Calculated properties

Ti₂CGe MAX phase; PBE; V/N: 13 A^3/atom
rock-salt LiCl, (001) plane strained biaxially by +3.6%, remaining dimensions unchanged; PBE (remark: doubtful); harmonic mean of the directional hole effective masses: 1.234 m_e
L12 Ni₃Si; GFN1-xTB (tight binding); V/N: 13 A^3/atom
cubic Cu (No. 225), pressure: 1.5 GPa; MEAM (force field); V/N: 12 A^3/atom; vs measured: Cu (Fm-3m) at ambient pressure: volume 11.81 Å³/atom (diffraction)
tetragonal zirconium tantalum carbide (ZrTaC₂) (No. 123); PBEsol; bulk resistivity × MFP, basal plane: 10.02 10⁻¹⁶ Ω m²; ρ0λ along c: 9.336 10⁻¹⁶ Ω m²
rhombohedral MgGeN₂ (No. 166); PBEsol; wavenumber of the lowest-lying optical phonon at the Brillouin zone centre (negative if imaginary): 213.6 cm⁻¹; mean clamped-ion dielectric constant: 6.297; long-wavelength index of refraction (isotropic average): 2.509; ne − no: -0.198
MgCu2-type YNi₂; PBEsol; V/N: 15 A^3/atom; vs measured: volume 15.36 Å³/atom (diffraction)
C15 LuNi₂; PBE; density of states within about 0.2 eV of the Fermi energy: 0.667 states/eV per atom
hexagonal intermetallic LaCu₂ (No. 191), pressure: 2.5 GPa; PBEsol (remark: doubtful); ρph(300 K) in the ab plane: 16.29 μΩ·cm; c-axis resistivity due to electron-phonon scattering at room temperature: 27.43 μΩ·cm; λe-ph: 0.443; electronic mean free path ℓ at room temperature: 6.085 nm
zinc-blende AlP; PBEsol; Voigt–Reuss–Hill shear modulus: 46.01 GPa; E_Hill: 117.3 GPa; C11: 127.9 GPa; C12: 66.09 GPa; C44: 60.05 GPa
B1 SrS, pressure: 2 GPa; HSE06@PBE; calculated smallest direct gap: 3.910 eV; vs measured: SrS (NaCl structure, Fm-3m) at ambient pressure: smallest direct gap 4.83 eV (2 K, at X)
hcp Re (P63/mmc), +1.2% biaxial strain in the (0001) plane; AM05; V/N: 15 A^3/atom; vs measured: unstrained Re (P63/mmc): volume 14.71 Å³/atom (diffraction)
tetragonal Pd₂BC₂ (No. 139); LDA; formation energy from the elements: 0.8 eV/atom
tetragonal Al₂AsSb (No. 115), +1% isotropic strain within the (001) plane; PBEsol (remark: without LO-TO splitting); maximum zone-center phonon frequency (no LO-TO splitting): 350 cm⁻¹
L12 Ni₃Ge; PET-OMAD-S (machine-learned potential); compression modulus: 208 GPa
zinc-blende InP (F-43m), +1% biaxial strain in the (110) plane; Vashishta (force field); ΔE vs. the undeformed cell: 1.947 meV/atom; average in-plane stress (tensile positive): 1.228 GPa